PBEsol gives TiMoSi4 (Amm2) (-2.4% biaxial strain in the (100) plane) a cell parameter a of 3.713 Å, a cell parameter along the b axis of 3.376 Å, a unit cell dimension c of 13.16 Å, a theoretical density of 5.156 g/cm^3, a mean nearest-neighbor separation of 2.512 Å and a d_min(Mo–first shell) of 2.581 Å.
PBE predicts that L12 PdNi3 (Pm-3m) has a volume per atom of 12.1 Å^3/atom.
PBEsol predicts that AgInW2O8 (P2/c) (-2.4% biaxial strain in the (001) plane, other dimensions held) has an energy relative to the unstrained structure of 13.23 meV atom⁻¹ and an average in-plane stress (tensile positive) of -6.765 GPa.
PBEsol gives MnCo3 (P4/mmm) (-2% biaxial strain in the (001) plane) a cell parameter a of 2.725 Å, a unit cell dimension c of 5.874 Å, a theoretical density of 8.822 g/cm^3, a mean nearest-neighbor separation of 2.415 Å, a d_min(Co–first shell) of 2.407 Å and a maximum first-shell bond length around cobalt of 2.439 Å.
MACE-MPA-0 (machine-learned potential) predicts that GeSiN2O (P2_1) (-2% biaxial strain in the (100) plane) has a volume per atom of 12.8 Å^3/atom.
PBE gives Li16Nb2N8O (R-3) (+1.5% biaxial strain in the (11-20) plane, other dimensions held) an energy relative to the unstrained structure of 2.485 meV atom⁻¹ and an average in-plane stress (tensile positive) of 2.739 GPa.
GW (G0W0 from PBE) gives Ag2LiCl2Br (P3m1) (+3% biaxial strain in the (0001) plane) a theoretical E_g^dir of 3.304 eV.
PBE predicts that Ti3W3Al2C4 (P-3m1) (-2.25% biaxial strain in the (10-10) plane, other dimensions held) has a density of states within about 0.4 eV of the Fermi energy of 0.327 states/eV per atom, an energy relative to the unstrained structure of 20.65 meV atom⁻¹ and an average in-plane stress (tensile positive) of -12.57 GPa.
PBEsol predicts that InF3 (Pm-3m) (-2.4% biaxial strain in the (001) plane) has a volume per atom of 16.9 Å^3/atom. Experimentally, unstrained InF3 (R-3c) has a volume of 15.19 Å³/atom (diffraction).
PBE predicts that La2Co2I (P-6m2) has a density of states within about 0.2 eV of the Fermi energy of 0.889 states/eV per atom.
PBE+U gives Ag2CoGe2O6 (Fdd2) a net spin moment of 0.27 μB/atom.
LDA gives TiS2 (P-3m1) (+3% biaxial strain in the (0001) plane) (remark: doubtful) a density of states within about 0.2 eV of the Fermi energy of 0.179 states/eV per atom.
PBEsol gives LaLuAl2O6 (I-42m) a wavenumber of the lowest-lying optical phonon at the Brillouin zone centre (negative if imaginary) of -151.0 cm-1.
PBEsol gives Mn3Co3Ga2N2 (Pmmm) (-1% biaxial strain in the (100) plane) a density of states within about 0.2 eV of the Fermi energy of 0.847 states/eV per atom, an electron spin polarization in an energy window around E_F of -2.67 %, a max. atomic spin moment m_s of 1.131 μB, an energy relative to the unstrained structure of 3.078 meV atom⁻¹ and an average in-plane stress (tensile positive) of -5.298 GPa.
Buckingham (force field) gives rutile TiO2 (+0.75% uniaxial strain along [001]) an energy relative to the unstrained structure of 0.645 meV atom⁻¹ and a uniaxial normal stress (compression negative) of 2.714 GPa.
PBE gives zinc-blende ZnS (F-43m) (at 6 GPa) (remark: without LO-TO splitting) a top zone-centre optical mode of 297 cm-1. Measurements on ZnS (F-43m) at ambient pressure find a highest zone-centre phonon of 276.9 cm⁻¹ (inelastic neutron scattering at room temperature).
PBEsol predicts that thortveitite-type In2Ge2O7 (C2/m) (at 6 GPa) has an electron band mass of 0.25 m0.
PBEsol gives CdFeO2 (P4/mmm) (at 3 GPa) (remark: doubtful) a unit cell dimension c of 3.054 Å.
SevenNet-l3i5 (machine-learned potential) gives HfTaC2 (P4/mmm) a bulk modulus of 288 GPa.
PBEsol gives PdNiSi2 (Pmc2_1) (+2% biaxial strain in the (100) plane) a density of states within about 0.2 eV of the Fermi energy of 0.302 states/eV per atom, an energy relative to the unstrained structure of 4.648 meV atom⁻¹ and an average in-plane stress (tensile positive) of 1.553 GPa.
PBEsol gives an isolated sheet of HfS2 (+1.5% biaxial strain in its plane) a mean nearest-neighbor separation of 2.544 Å, a thickness d from the bottommost to the topmost atom of 2.850 Å, a d_min(Hf–first shell) of 2.544 Å and a maximum first-shell bond length around hafnium of 2.544 Å.
PBE+D3(BJ) predicts that InB3N3Sb (Pmm2) has a theoretical density of 3.312 g/cm^3, a mean nearest-neighbor separation of 1.599 Å, a cell parameter a of 2.641 Å, a cell parameter along the b axis of 6.787 Å, a unit cell dimension c of 8.701 Å and a mean radius of the first coordination shell around the indium site of 2.250 Å.
RPBE gives SnGeSe4 (I-4) (remark: doubtful: it includes the strain energy of another functional's geometry) an enthalpy of formation of -0.25 eV/atom.
r2SCAN gives AuCu3InBi (P-6m2) an enthalpy of formation of 0.23 eV/atom.
SevenNet-l3i5 (machine-learned potential) gives MnFeGe4 (I422) (+1% biaxial strain in the (100) plane) a volume per atom of 14.7 Å^3/atom.
PBEsol gives Ba2ZrPbO6 (P4/mmm) (+1.5% uniaxial strain along [001]) a volume per atom of 15.2 Å^3/atom.
vdW-DF-cx gives ScAl3O6 (Cm) a hole eff. mass (directional harmonic avg.) of 3.600 m0.
PBEsol predicts that InC (Fm-3m) has a volume per atom of 13.5 Å^3/atom.
SCAN predicts that RhAuPb4 (I422) has a density of states within about 0.2 eV of the Fermi energy of 0.495 states/eV per atom.
LDA gives MnAu (Pm-3m) (on the lattice of MnZn) a max. atomic spin moment m_s of 3.091 μB. In experiments on unstrained MnAu (phase not stated), the ordered moment is 4.6 μB (for Mn, neutron diffraction).
r2SCAN predicts that Pb2ZrCrO6 (Pmm2) has a max. atomic spin moment m_s of 2.010 μB.
PBEsol+U gives Li6HgO4 (P4_2/nmc) a volume per atom of 10.2 Å^3/atom.